Simulation summary

Calculations on the P_S defect (site 1 of 2) in Cd₅S₃Se₂ [No. 71] (1 of 9 replaced) with hybrid DFT (HSE06) yield a theoretical largest spacing between adjacent energy levels near the Fermi level of 0.500 eV and a theoretical highest occupied to lowest unoccupied eigenvalue gap of 0.000 eV.
With rVV10, we obtain for the As_Se defect (site 1 of 3) in Ga₈S₅Se₃ [No. 1] (1 of 6 replaced) a theoretical largest spacing between adjacent energy levels near the Fermi level of 0.486 eV and a theoretical highest occupied to lowest unoccupied eigenvalue gap of 0.000 eV.
With DFT (PBEsol), we obtain for the neutral Cᵢ defect in As₅AuSr₈ [No. 82] (28-site supercell) (remark: doubtful) a theoretical largest spacing between adjacent energy levels near the Fermi level of 0.395 eV.
With DD-RSH-CAM, we obtain for HfO₄Sn [No. 65] a theoretical largest spacing between adjacent energy levels near the Fermi level of 5.546 eV and a theoretical highest occupied to lowest unoccupied eigenvalue gap of 5.546 eV.
With hybrid DFT (HSE06), we obtain for the Cl_Se defect (site 7 of 7) in PtSSe₇Sn₃ [No. 1] (1 of 14 replaced) a theoretical largest spacing between adjacent energy levels near the Fermi level of 0.708 eV and a theoretical highest occupied to lowest unoccupied eigenvalue gap of 0.000 eV.
Calculations on CSi₉ [No. 82] with LAK yield a theoretical largest spacing between adjacent energy levels near the Fermi level of 1.350 eV and a theoretical highest occupied to lowest unoccupied eigenvalue gap of 1.350 eV.
With hybrid DFT (HSE06), we obtain for the Ba_Rb defect in ClIRb [No. 2] (1 of 10 replaced) a theoretical largest spacing between adjacent energy levels near the Fermi level of 1.533 eV, a theoretical highest occupied to lowest unoccupied eigenvalue gap of 1.533 eV, a total spin magnetic moment of the cell of 1 μ_B and a largest local magnetic moment (spin contribution) of 0.420 μ_B.
With WC, we obtain for the neutral V_Na defect in I₃K₂Na [No. 71] (30-site supercell) a theoretical largest spacing between adjacent energy levels near the Fermi level of 3.945 eV and a theoretical highest occupied to lowest unoccupied eigenvalue gap of 0.000 eV.
Calculations on AgCl₆InLi₂ [No. 146] with DFT (r2SCAN) yield a theoretical largest spacing between adjacent energy levels near the Fermi level of 2.753 eV and a theoretical highest occupied to lowest unoccupied eigenvalue gap of 2.753 eV.
Calculations on the Ca_K defect in B₂K₂O₆Zr [No. 166] (1 of 8 replaced) with revPBE0 yield a theoretical largest spacing between adjacent energy levels near the Fermi level of 4.425 eV, a theoretical highest occupied to lowest unoccupied eigenvalue gap of 1.790 eV, a total spin magnetic moment of the cell of 1 μ_B and a largest local magnetic moment (spin contribution) of 0.500 μ_B.
With hybrid DFT (HSE06), we obtain for CoGaMnTa [No. 216] a theoretical largest spacing between adjacent energy levels near the Fermi level of 1.136 eV and a theoretical highest occupied to lowest unoccupied eigenvalue gap of 1.136 eV.
Calculations on the Bi_Pb defect in AgBr₄ClPb₂ [No. 12] (1 of 6 replaced) with SCAN+rVV10 yield a theoretical largest spacing between adjacent energy levels near the Fermi level of 0.978 eV and a theoretical highest occupied to lowest unoccupied eigenvalue gap of 0.978 eV.
Calculations on Hf substituting for Zr in ZrSe2Br2 [C2/m] (1 in 10) with r2SCAN+rVV10 yield a theoretical largest spacing between adjacent energy levels near the Fermi level of 1.344 eV and a theoretical highest occupied to lowest unoccupied eigenvalue gap of 1.344 eV.
As measured, undoped ZnAs2 (P21/c) has a band gap of 0.9 eV (298 K). With hybrid DFT (HSE06), we obtain for Li substituting for Zn (site 1 of 2) in ZnAs2 [P21/c] (1 in 8) a theoretical largest spacing between adjacent energy levels near the Fermi level of 0.662 eV and a theoretical highest occupied to lowest unoccupied eigenvalue gap of 0.000 eV.
Calculations on Hf3Sn2S2Se8 [P-3m1] with HSE06+D3(BJ) yield a theoretical largest spacing between adjacent energy levels near the Fermi level of 0.809 eV and a theoretical highest occupied to lowest unoccupied eigenvalue gap of 0.809 eV.
Calculations on the Si_Al defect (next to 3 As and 1 P) in Al₂AsGa₄P₅ [No. 156] (1 of 6 replaced) with MS0 yield a theoretical largest spacing between adjacent energy levels near the Fermi level of 1.719 eV and a theoretical highest occupied to lowest unoccupied eigenvalue gap of 0.000 eV.
With DFT (LDA), we obtain for the neutral V_Te defect (site 4 of 7) in Cd₈SeTe₇ [No. 160] (48-site supercell) a theoretical largest spacing between adjacent energy levels near the Fermi level of 0.450 eV and a theoretical highest occupied to lowest unoccupied eigenvalue gap of 0.450 eV.
Calculations on a neutral He interstitial in CsMg2Zn2As3 [Pmmm] (32-atom cell) with hybrid DFT (HSE06) yield a theoretical largest spacing between adjacent energy levels near the Fermi level of 1.492 eV and a theoretical highest occupied to lowest unoccupied eigenvalue gap of 1.492 eV.
When FeSi2 (Cmce) is measured, the band gap is 0.86 eV (β, quasidirect). With DD-PBE0, we obtain for FeSi2 [Cmce] a theoretical largest spacing between adjacent energy levels near the Fermi level of 1.035 eV and a theoretical highest occupied to lowest unoccupied eigenvalue gap of 1.035 eV.
Calculations on the Zr_Y defect in AgS₂Y [No. 19] (12.5% Zr doping) with DFT (r2SCAN) yield a theoretical largest spacing between adjacent energy levels near the Fermi level of 1.532 eV and a theoretical highest occupied to lowest unoccupied eigenvalue gap of 0.000 eV.
With PBEsol+D3, we obtain for the Ge_Al defect in Al₂Bi₂O₇Sr [No. 155] (1 of 8 replaced) a theoretical largest spacing between adjacent energy levels near the Fermi level of 2.949 eV and a theoretical highest occupied to lowest unoccupied eigenvalue gap of 0.000 eV.
Calculations on the neutral V_O defect (site 4 of 4) in Ge₃O₈Ti [No. 10] (48-site supercell) with DD-RSH-CAM yield a theoretical largest spacing between adjacent energy levels near the Fermi level of 3.419 eV and a theoretical highest occupied to lowest unoccupied eigenvalue gap of 3.419 eV.
With hybrid DFT (HSE06), we obtain for C₃Mg₂ [No. 58] a theoretical largest spacing between adjacent energy levels near the Fermi level of 2.442 eV and a theoretical highest occupied to lowest unoccupied eigenvalue gap of 2.442 eV.
Calculations on In5GaSe4S2 [P3m1] with r2SCAN+D3(BJ) yield a theoretical largest spacing between adjacent energy levels near the Fermi level of 0.943 eV and a theoretical highest occupied to lowest unoccupied eigenvalue gap of 0.943 eV.
Calculations on the neutral V_Ga defect in Ga₂N₄SnZn [No. 25] (32-site supercell) with hybrid DFT (HSE06) (remark: doubtful) yield a theoretical largest spacing between adjacent energy levels near the Fermi level of 0.616 eV.
Calculations on a neutral F vacancy (site 2 of 8) in CaZn3F8 [Cm] (36-atom cell) with HSE03 yield a theoretical largest spacing between adjacent energy levels near the Fermi level of 4.007 eV, a theoretical highest occupied to lowest unoccupied eigenvalue gap of 0.968 eV, a total spin magnetic moment of the cell of 1 μ_B and a largest local magnetic moment (spin contribution) of 0.107 μ_B.
Calculations on the neutral V_H defect (6-fold site) in H₄La₂Po [No. 166] (49-site supercell) with HSEsol yield a theoretical largest spacing between adjacent energy levels near the Fermi level of 1.038 eV, a theoretical highest occupied to lowest unoccupied eigenvalue gap of 0.725 eV, a total spin magnetic moment of the cell of 1 μ_B and a largest local magnetic moment (spin contribution) of 0.050 μ_B.
When undoped Lu2O7Si2 (C2/m) is measured, the optical gap is 7.15 eV (10 K, exciton peak in synchrotron VUV luminescence excitation). Calculations on the Ba_Lu defect in Lu₂O₇Si₂ [No. 12] (1 of 6 replaced) with hybrid DFT (HSE06) yield a theoretical largest spacing between adjacent energy levels near the Fermi level of 6.016 eV, a theoretical highest occupied to lowest unoccupied eigenvalue gap of 0.146 eV, a total spin magnetic moment of the cell of 1 μ_B and a largest local magnetic moment (spin contribution) of 0.259 μ_B.
With DFT (r2SCAN), we obtain for Se substituting for Br (2-fold site) in RbLaTl2Br6 [R3] (8.33% Se) a theoretical largest spacing between adjacent energy levels near the Fermi level of 2.563 eV and a theoretical highest occupied to lowest unoccupied eigenvalue gap of 0.691 eV.
Calculations on thortveitite-type In₂O₇Si₂ with HSEsol yield a theoretical largest spacing between adjacent energy levels near the Fermi level of 4.637 eV and a theoretical highest occupied to lowest unoccupied eigenvalue gap of 4.637 eV.
With optB86b-vdW, we obtain for Na2MnSiSe4 [P-4] a theoretical largest spacing between adjacent energy levels near the Fermi level of 1.309 eV and a theoretical highest occupied to lowest unoccupied eigenvalue gap of 1.309 eV.
With hybrid DFT (HSE06), we obtain for the Si_Ga defect (next to 1 As and 3 P) in As₃Ga₆P₂Sb [No. 6] (1 of 12 replaced) a theoretical largest spacing between adjacent energy levels near the Fermi level of 0.522 eV and a theoretical highest occupied to lowest unoccupied eigenvalue gap of 0.000 eV.